{"compound": "Ag4S3O3", "space_group": "P1", "system": "at 2.5 GPa", "method": "r2SCAN", "lattice constant a [Å]": 3.986, "lattice constant b [Å]": 5.929, "lattice constant c [Å]": 7.326, "density [g/cm³]": 5.985, "mean distance to the nearest neighbour [Å]": 2.110, "shortest distance from O to its first shell of neighbours [Å]": 1.989}
{"compound": "Sc3Ni2Zn", "space_group": "P4/mmm", "method": "PBEsol", "lattice constant a [Å]": 3.181, "lattice constant c [Å]": 9.541, "density [g/cm³]": 5.464, "mean distance to the nearest neighbour [Å]": 2.733}
{"compound": "AlSn3C3N", "space_group": "Pm", "method": "HSE06", "lattice constant a [Å]": 5.629, "lattice constant b [Å]": 3.467, "lattice constant c [Å]": 5.985, "density [g/cm³]": 6.158, "mean distance to the nearest neighbour [Å]": 2.079, "β of the conventional cell [°]": 90.35}
{"compound": "ordered Ga0.5Al0.5P0.25Sb0.75", "space_group": "Cm", "method": "r2SCAN", "lattice constant a [Å]": 14.01, "lattice constant b [Å]": 4.224, "lattice constant c [Å]": 7.336, "density [g/cm³]": 4.580, "mean distance to the nearest neighbour [Å]": 2.522, "β of the conventional cell [°]": 100.0}
{"compound": "HfRuCuSi2", "space_group": "I-4m2", "method": "r2SCAN", "lattice constant a [Å]": 3.745, "lattice constant c [Å]": 10.35, "density [g/cm³]": 9.139, "mean distance to the nearest neighbour [Å]": 2.440, "shortest distance from Hf to its first shell of neighbours [Å]": 2.886, "longest distance from Hf to its first shell of neighbours [Å]": 3.193}
{"compound": "ordered Si0.5Ge0.25Sn0.25", "space_group": "R3m", "method": "r2SCAN", "lattice constant a [Å]": 4.074, "lattice constant c [Å]": 20.14, "density [g/cm³]": 4.260, "mean distance to the nearest neighbour [Å]": 2.450, "shortest distance from Ge to its first shell of neighbours [Å]": 2.391, "longest distance from Ge to its first shell of neighbours [Å]": 2.562}
{"compound": "Nb2Se", "space_group": "P4/nmm", "method": "r²SCAN+D3(BJ)", "lattice constant a [Å]": 3.379, "lattice constant c [Å]": 9.883, "density [g/cm³]": 7.795, "mean distance to the nearest neighbour [Å]": 2.712, "mean distance from Se to its 5 nearest neighbours [Å]": 2.689}
{"compound": "Hg3As2I2", "space_group": "C2/m", "system": "at 1 GPa", "method": "r²SCAN+D3(BJ)", "lattice constant a [Å]": 12.59, "lattice constant b [Å]": 3.955, "lattice constant c [Å]": 8.589, "density [g/cm³]": 7.939, "mean distance to the nearest neighbour [Å]": 2.656, "shortest distance from Hg to its first shell of neighbours [Å]": 2.515}
{"compound": "TaNiAl2", "space_group": "P4/mmm", "method": "r2SCAN", "lattice constant a [Å]": 2.847, "lattice constant c [Å]": 6.946, "density [g/cm³]": 8.661, "mean distance to the nearest neighbour [Å]": 2.565}
{"compound": "ZrNbO4F", "space_group": "P2221", "method": "HSE06", "lattice constant a [Å]": 4.147, "lattice constant b [Å]": 6.190, "lattice constant c [Å]": 7.225, "density [g/cm³]": 4.784, "mean distance to the nearest neighbour [Å]": 1.932, "mean distance from Nb to its 5 nearest neighbours [Å]": 1.930}
{"compound": "ordered MgS0.5Te0.5", "space_group": "I-42d", "system": "under 1 GPa pressure", "method": "r2SCAN", "lattice constant a [Å]": 6.026, "lattice constant c [Å]": 11.91, "density [g/cm³]": 3.198, "mean distance to the nearest neighbour [Å]": 2.532, "shortest distance from Te to its first shell of neighbours [Å]": 2.761, "longest distance from Te to its first shell of neighbours [Å]": 2.761}
{"compound": "Ba2CoGa", "space_group": "R3m", "method": "r2SCAN", "lattice constant a [Å]": 4.290, "lattice constant c [Å]": 26.80, "density [g/cm³]": 4.704, "mean distance to the nearest neighbour [Å]": 2.894, "shortest distance from Co to its first shell of neighbours [Å]": 2.477, "longest distance from Co to its first shell of neighbours [Å]": 2.477}
{"compound": "S", "space_group": "C2221", "method": "r²SCAN+D3(BJ)", "lattice constant a [Å]": 5.243, "lattice constant b [Å]": 7.918, "lattice constant c [Å]": 4.772, "density [g/cm³]": 2.150, "mean distance to the nearest neighbour [Å]": 1.977, "experimental value": "S (rhombic α, Fddd): density = 2.07 g/cm³ (293 K)"}
{"compound": "In2SiSTe2", "space_group": "Fmm2", "method": "PBEsol", "remark": "doubtful", "lattice constant a [Å]": 5.724, "lattice constant b [Å]": 5.871, "lattice constant c [Å]": 19.31, "mean distance from Si to its nearest neighbour [Å]": 2.206}
{"compound": "Heusler Co2MnGa", "system": "under biaxial strain of -1% in the (111) plane", "method": "r2SCAN", "lattice constant a [Å]": 5.648, "density [g/cm³]": 8.944, "mean distance to the nearest neighbour [Å]": 2.437, "shortest distance from Ga to its first shell of neighbours [Å]": 2.438, "longest distance from Ga to its first shell of neighbours [Å]": 2.469, "strain normal to the (111) plane [%]": 0.460, "experimental value": "unstrained Co2MnGa (L21, Fm-3m): a = 5.77 Å (298 K)"}
{"compound": "Ni2Al", "space_group": "Cmc21", "system": "at 5 GPa", "method": "r2SCAN", "lattice constant a [Å]": 2.553, "lattice constant b [Å]": 8.049, "lattice constant c [Å]": 6.610, "density [g/cm³]": 7.058, "mean distance to the nearest neighbour [Å]": 2.417, "shortest distance from Al to its first shell of neighbours [Å]": 2.375}
{"compound": "BBr3", "space_group": "P63/m", "system": "under 4 GPa pressure", "method": "HSE06+D3", "lattice constant a [Å]": 6.046, "lattice constant c [Å]": 6.224, "density [g/cm³]": 4.223, "mean distance to the nearest neighbour [Å]": 1.881, "shortest distance from B to its first shell of neighbours [Å]": 1.881, "longest distance from B to its first shell of neighbours [Å]": 1.881, "experimental value": "BBr3 (P63/m) at ambient pressure: a = 6.43, c = 6.847 Å (diffraction); BBr3 (hexagonal, P63/m) at ambient pressure: density = 3.41 g/cm³ (calculated from unit cell)"}
{"compound": "KLiMgSe2", "space_group": "I-4m2", "method": "r2SCAN", "lattice constant a [Å]": 4.246, "lattice constant c [Å]": 13.89, "density [g/cm³]": 3.027, "mean distance to the nearest neighbour [Å]": 2.782}
{"compound": "SrMg2N2", "space_group": "P-3m1", "method": "r2SCAN", "lattice constant a [Å]": 3.610, "lattice constant c [Å]": 6.348, "density [g/cm³]": 3.806, "mean distance to the nearest neighbour [Å]": 2.276, "experimental value": "a = 3.622, c = 6.359 Å"}
{"compound": "LiNbO3-type ZnGeO3", "space_group": "R3c", "method": "r2SCAN", "lattice constant a [Å]": 5.016, "lattice constant c [Å]": 13.05, "density [g/cm³]": 6.516, "mean distance to the nearest neighbour [Å]": 1.892, "mean distance from Ge to its 6 nearest neighbours [Å]": 1.911}
{"compound": "CaNiCu4", "space_group": "P-6m2", "method": "r2SCAN", "lattice constant a [Å]": 4.998, "lattice constant c [Å]": 3.977, "density [g/cm³]": 6.813, "mean distance to the nearest neighbour [Å]": 2.526}
{"compound": "BeO", "space_group": "P42/mnm", "method": "HSE06", "lattice constant a [Å]": 4.597, "lattice constant c [Å]": 2.678, "density [g/cm³]": 2.935, "mean distance to the nearest neighbour [Å]": 1.612, "mean distance from O to its 4 nearest neighbours [Å]": 1.639, "experimental value": "a = 4.75, c = 2.74 Å (β, high-temperature phase, prepared at 2100 C, X-ray diffraction), density = 2.69 g/cm³ (β, tetragonal, theoretical density, high-temperature phase)"}
{"compound": "BaCo2Sb2", "space_group": "Fmmm", "method": "PBEsol", "lattice constant a [Å]": 6.201, "lattice constant b [Å]": 6.202, "lattice constant c [Å]": 11.44, "density [g/cm³]": 7.529, "mean distance to the nearest neighbour [Å]": 2.700, "mean distance from Co to its 4 nearest neighbours [Å]": 2.494}
{"compound": "ordered HfS1.25Te0.75", "space_group": "Pm", "system": "uniaxial strain ∥ [100]: +1.6%", "method": "r²SCAN+D3(BJ)", "lattice constant a [Å]": 6.578, "lattice constant b [Å]": 3.749, "lattice constant c [Å]": 12.76, "density [g/cm³]": 6.642, "mean distance to the nearest neighbour [Å]": 2.623, "shortest distance from Te to its first shell of neighbours [Å]": 2.881}
{"compound": "TiNb3C2N2", "space_group": "I4/mmm", "method": "r2SCAN", "lattice constant a [Å]": 4.410, "lattice constant c [Å]": 8.814, "density [g/cm³]": 7.336, "mean distance to the nearest neighbour [Å]": 2.184}
{"compound": "MnSeTe", "space_group": "P3m1", "method": "r²SCAN+rVV10", "lattice constant a [Å]": 3.739, "lattice constant c [Å]": 5.820, "density [g/cm³]": 6.164, "mean distance to the nearest neighbour [Å]": 2.574}
{"compound": "MnRuNiAl", "space_group": "F-43m", "method": "PBEsol", "lattice constant a [Å]": 5.834, "density [g/cm³]": 8.085, "mean distance to the nearest neighbour [Å]": 2.526}
{"compound": "BaAu2P4", "space_group": "Fddd", "system": "+1% biaxial strain in the (010) plane", "method": "HSE06", "lattice constant a [Å]": 6.466, "lattice constant b [Å]": 8.994, "lattice constant c [Å]": 22.71, "density [g/cm³]": 6.590, "mean distance to the nearest neighbour [Å]": 2.417, "shortest distance from Au to its first shell of neighbours [Å]": 2.367, "experimental value": "BaAu2P4 (Fddd): a = 6.517, b = 8.867, c = 21.844 Å (293 K, diffraction, on the paper's own axes)"}
{"compound": "Ni2Cu3Al3", "space_group": "P-62m", "method": "r2SCAN", "lattice constant a [Å]": 6.517, "lattice constant c [Å]": 2.677, "density [g/cm³]": 6.560, "mean distance to the nearest neighbour [Å]": 2.463}
{"compound": "Co3Ni", "space_group": "Pm-3m", "method": "r2SCAN", "lattice constant a [Å]": 3.498, "density [g/cm³]": 9.138, "mean distance to the nearest neighbour [Å]": 2.473, "shortest distance from Co to its first shell of neighbours [Å]": 2.473, "longest distance from Co to its first shell of neighbours [Å]": 2.473}
{"compound": "Hg2STe", "space_group": "P-4m2", "method": "r2SCAN", "lattice constant a [Å]": 4.433, "lattice constant c [Å]": 6.224, "density [g/cm³]": 7.613, "mean distance to the nearest neighbour [Å]": 2.663, "shortest distance from Hg to its first shell of neighbours [Å]": 2.614, "longest distance from Hg to its first shell of neighbours [Å]": 2.810}
{"compound": "CsK2Cl3", "space_group": "P-3m1", "method": "r2SCAN", "lattice constant a [Å]": 4.587, "lattice constant c [Å]": 11.43, "density [g/cm³]": 2.531, "mean distance to the nearest neighbour [Å]": 3.222}